Simulation summary

r²SCAN predicts that SrZnF4 in I41/a (+1.5% biaxial strain in the (100) plane) has a lattice constant c of 11.80 Å, a mass density of 4.348 g cm⁻³, an average nearest-neighbor distance of 2.020 Å, a smallest first-neighbour distance of strontium of 2.479 Å, a longest Sr–neighbour distance in the first coordination sphere of 2.536 Å and a relative change in the (100) interplanar spacing of -1.714 %. In experiments on unstrained SrZnF4 (I41/a), a = 5.448, c = 11.657 Å (diffraction).
r²SCAN gives monoclinic Cu2SiS3 in Cc a mean atomic volume of 17.4 Å^3/atom.
r²SCAN predicts that PbNiLi2O4 in P2/m (remark: doubtful) has a hole eff. mass (directional harmonic avg.) of 1.512 m_e.
r²SCAN gives Zn2PtY3 in P-3m1 a mean atomic volume of 21.9 Å^3/atom.
r²SCAN predicts that Tl2YBiS4 in P2/m (on the lattice of K2YBiS4) has a modulus of rigidity (Hill average) of 26.72 GPa, a VRH Young's modulus of 68.11 GPa, a Poisson's ratio (Voigt–Reuss–Hill average) of 0.274, a polycrystalline longitudinal sound velocity of 3.631 km s⁻¹ and a transverse elastic wave velocity in the polycrystal of 2.025 km s⁻¹.
HSE06+D3 gives CO2 in P42/mnm (remark: without LO-TO splitting) a highest phonon wavenumber at q = 0 (without LO–TO splitting) of 2431 cm⁻¹. Experiment gives CO2 (alpha-CO2 (cubic), Pa-3) a highest zone-centre phonon of 2344 cm⁻¹ (film, 65 K, infrared transmission spectroscopy).
r²SCAN predicts that SC16 aluminium arsenide has a modulus of rigidity (Hill average) of 50.49 GPa, a VRH Young's modulus of 123.3 GPa, an elastic stiffness constant C11 of 138.4 GPa, an elastic stiffness constant C12 of 41.33 GPa and an elastic stiffness constant C44 of 51.84 GPa. Experiment gives AlAs (F-43m) a shear modulus of 44 GPa and a Young's modulus of 116 GPa.
HSE06 predicts that PbTe (lead monotelluride) in P6_3/mmc (under uniaxial strain of -1% in the [0001] direction) has a unit-cell edge length a of 4.547 Å, a lattice constant c of 7.834 Å, a mass density of 7.928 g cm⁻³, an average nearest-neighbor distance of 3.275 Å, a smallest first-neighbour distance of tellurium of 3.275 Å and a longest Te–neighbour distance in the first coordination sphere of 3.275 Å. As measured, unstrained PbTe (Fm-3m) has a density of 8.2379 g/cm³ (single crystal, 303.2 K).
GGA-PBEsol predicts that SiS2 in P6322 has a hole eff. mass (directional harmonic avg.) of 0.795 m_e.
HISS gives Y2Mn2Ga2B in C2/m (-1% biaxial strain in the (100) plane) (remark: doubtful: it relaxed to a cell whose proportions differ from the given one's by over 8%) a density of states within about 0.2 eV of the Fermi energy of 0.273 states/eV per atom, a strain energy per atom of 2.298 meV per atom and an average in-plane stress (tensile positive) of -1.962 GPa.
GGA-PBEsol gives Tl3SeO4F in I4/mcm a mean atomic volume of 18.3 Å^3/atom.
LDA gives W4SeTe7 in P3m1 an electron effective mass m* of 0.49 m_e.
GGA-PBEsol predicts that WAlInO6 in P-31c (+2.4% equibiaxial strain in (11-20)) has a theoretical lowest direct band-gap energy E_dir of 2.673 eV.
r²SCAN predicts that TiV4Pt3 in Cmmm has a density of states within about 0.2 eV of the Fermi energy of 0.935 states/eV per atom.
rVV10 predicts that SnVS3Se in Pm (remark: without LO-TO splitting) has a highest phonon wavenumber at q = 0 (without LO–TO splitting) of 314 cm⁻¹.
rev-vdW-DF2 predicts that PtZrTiS6 in P3m1 (at 2 GPa) has a mean atomic volume of 19.0 Å^3/atom.